- Ca2IrRhAl (space group #44): PET-MAD-S 1.6 (machine-learned potential) volume 20.5 Å³ per atom
- Ta6Mo (space group #148): EAM (force field) volume 17.6 Å³ per atom
- Na4H8InBO8Cl2 (space group P-4m2): PBEsol volume 11.6 Å³ per atom
- Al2NAs (space group #31): SevenNet-l3i5 (machine-learned potential) volume 15.6 Å³ per atom
- rock-salt PbTe (space group Fm-3m): r2SCAN volume 34.9 Å³ per atom [expt.: volume = 29.18 Å³/atom (diffraction)]
- RuCoAl2 (space group #123): PBEsol volume 12.3 Å³ per atom
- ZrPtZn (space group #189): PBEsol volume 17.0 Å³ per atom
- In4SiCS2 (space group #121): LDA volume 23.1 Å³ per atom
- Co3CuNi (space group #8): EAM (force field) volume 11.2 Å³ per atom
- Ca3Zn9In2Ga (space group Fmm2): SevenNet-0 (machine-learned potential) volume 20.6 Å³ per atom
- Ni2BiS (space group #51): r2SCAN+rVV10 volume 17.6 Å³ per atom
- InAl4PSb4 (space group I-4): PBEsol volume 28.0 Å³ per atom
- TiAs (space group P213): PBEsol volume 15.5 Å³ per atom
- Zr2RuGa3 (space group #194): r2SCAN volume 16.7 Å³ per atom
- HfZr2N (space group #36): PBEsol volume 17.3 Å³ per atom
- MgFeRhPt (space group #216): PET-OMat-S (machine-learned potential) volume 14.5 Å³ per atom
- Cs2AgVS4 (space group #70): r2SCAN volume 31.6 Å³ per atom [expt.: volume = 30.87 Å³/atom (diffraction)]
- GdScCu8Ga2 (space group #115): PET-OMat-S (machine-learned potential) volume 14.6 Å³ per atom
- willemite (Zn2SiO4): rigid-ion Morse (force field) volume 12.4 Å³ per atom [expt.: volume = 12.52 Å³/atom (diffraction)]
- Mg2PtPd3 (space group #65): MACE-MPA-0 (machine-learned potential) volume 15.9 Å³ per atom
- Ta5Mo2 (space group #139): MACE-MPA-0 (machine-learned potential) volume 17.5 Å³ per atom
- Ag2V3S6Se (space group #189): r2SCAN+rVV10 volume 17.0 Å³ per atom
- CaMgPH (space group P4/nmm): HSE06 volume 17.5 Å³ per atom
- PdNi3In6 (space group #156): PBEsol volume 17.9 Å³ per atom
- ScAgTiSe4 (space group #74): r2SCAN volume 23.8 Å³ per atom
- Ag2MnCr2S6 (space group #12): PBEsol volume 19.7 Å³ per atom
- Cu2HgSnSe3Te (space group #8): SevenNet-0 (machine-learned potential) volume 27.0 Å³ per atom
- Al2B2P3As (space group #156): PET-MAD-S 1.6 (machine-learned potential) volume 16.4 Å³ per atom
- Li4Si2Se3S3 (space group P1): LDA volume 20.1 Å³ per atom
- AlBiV2O8 (space group P-1): PBEsol volume 11.2 Å³ per atom
- CsTiTe2 (space group #15): PBEsol volume 39.7 Å³ per atom
- Cu2InAlSe4 (space group Fmm2): PBEsol volume 22.7 Å³ per atom